trigonal Ba3Al2MoO9 (P-3m1, trigonal) by mTASK → computed smallest direct gap 2.716 eV
hexagonal lanthanum indium oxide (LaInO3) (P63/mmc, hexagonal), -1% [11-20] uniaxial strain by GGA-PBEsol → computed smallest direct gap 2.462 eV
r-BN (R3m), at 2 GPa by PBEsol on HSE06 bands + SOC → electron mobility at 300 K (mean over directions) 287.2 cm²/(V s), electron mobility at 300 K (in the basal plane) 337.4 cm²/(V s), electron mobility at 300 K (along c) 186.7 cm²/(V s), hole mobility at 300 K (mean over directions) 139.4 cm²/(V s), hole mobility at 300 K (in the basal plane) 191.4 cm²/(V s), hole mobility at 300 K (along c) 35.49 cm²/(V s) [experiment: BN (F-43m) at ambient pressure: electron mobility = 825 cm²/(V s) (295 K, Hall mobility, Hall effect); BN (cubic, F-43m): hole mobility = 500 cm²/(V s) (300 K, p-type, acceptor concentration 5e18 cm-3); BN (cubic, F-43m) at ambient pressure: hole mobility = 500 cm²/(V s) (300 K); BN (zincblende, F-43m): electron mobility = 200 cm²/(V s) (n-type, highest achieved, donor density 6e16 cm-3)]
tetragonal NbW2Au3 (P4/mmm, tetragonal) by rev-vdW-DF2 → density of states within about 0.2 eV of the Fermi level 0.809 states/eV per atom
monoclinic PbFe2I6 (C2/m, monoclinic) by r²SCAN+rVV10 (remark: doubtful: two programs disagree under rVV10) → computed band gap 0.97 eV
Bf-titanium monoboride by GGA-PBEsol (remark: without LO-TO splitting) → top optical phonon 762 cm⁻¹
orthorhombic MoRh (Cmmm, orthorhombic) by GGA-PBEsol → volume 14.4 Å³ per atom
hexagonal TiAuIn (P63/mmc, hexagonal) by TM → energy of formation -0.28 eV per atom
RbAlIn2Cl6 (R3) by GGA-PBEsol (remark: without LO-TO splitting) → top optical phonon 327 cm⁻¹
orthorhombic ScNiCu (Cmcm, orthorhombic) by GGA-PBEsol → energy of formation -0.38 eV per atom
trigonal Hf2SSeTe2 (P3m1, trigonal) by r²SCAN → density of states within about 0.4 eV of the Fermi level 0.213 states/eV per atom
marcasite-type RuSb2 (Pnnm) by r²SCAN+rVV10 → energy of formation -0.30 eV per atom [experiment: formation enthalpy = -50.4 kJ/mol (give or take 0.016, by direct synthesis calorimetry)]
orthorhombic Ta2VSi6 (C222, orthorhombic) by GGA-PBEsol → bulk modulus 192 GPa
rhombohedral La4Cd3Ga (R-3m, rhombohedral) by r²SCAN → energy of formation -0.43 eV per atom
rhombohedral AuSbSe2 (R-3m, rhombohedral), at the lattice parameters of InSbSe2 by r²SCAN → density of states within about 0.2 eV of the Fermi level 0.305 states/eV per atom, mean Fermi velocity 5.818 10⁵ m/s
cubic TiCr2 (Fd-3m, cubic) by PET-OMat-S (machine-learned potential) → volume 13.4 Å³ per atom [experiment: TiCr2 (P63/mmc): volume = 14.05 Å³/atom (diffraction)]